Calculated properties

At the r2SCAN+U level, Ca2Ni3Mn2O12 (space group P-1, triclinic) shows a volume of 11.5 Å³/atom.

According to r2SCAN, YHfNbO6 (space group Pc, monoclinic) has a volume of 12.1 Å³/atom.

According to PBE, SrGeB2O6 (space group P1) has a volume of 11.1 Å³/atom.

According to r2SCAN, ThIrGe (space group Pnma, orthorhombic) has a volume of 20.6 Å³/atom.

When Sr2Pb (Pnma) is measured, the volume is 38.47 Å³/atom (diffraction). According to PBE, Sr2Pb (space group Pnma, orthorhombic) has a volume of 39.8 Å³/atom.

According to r2SCAN, KMo2Cl4F3 (space group C2, monoclinic) has a volume of 21.1 Å³/atom.

At the r2SCAN level, 1T-NbS2 shows a volume of 20.4 Å³/atom.

At the r2SCAN level, layered perovskite Sr2MoO4 shows a volume of 14.2 Å³/atom.

Experimentally, CaPtF6 (R-3) has a volume of 14.64 Å³/atom (diffraction). According to r2SCAN+rVV10, CaPtF6 (space group R-3, rhombohedral) has a volume of 13.9 Å³/atom.

According to r2SCAN, LaGdNiAu (space group Amm2, orthorhombic) has a volume of 24.0 Å³/atom.

In the lab, KMgSb (P4/nmm) shows a volume of 31.65 Å³/atom (diffraction). According to r2SCAN, KMgSb (space group P4/nmm, tetragonal) has a volume of 31.9 Å³/atom.

At the r2SCAN level, ordered In0.5Ga0.5Te (space group P6_3mc, hexagonal) shows a volume of 34.6 Å³/atom.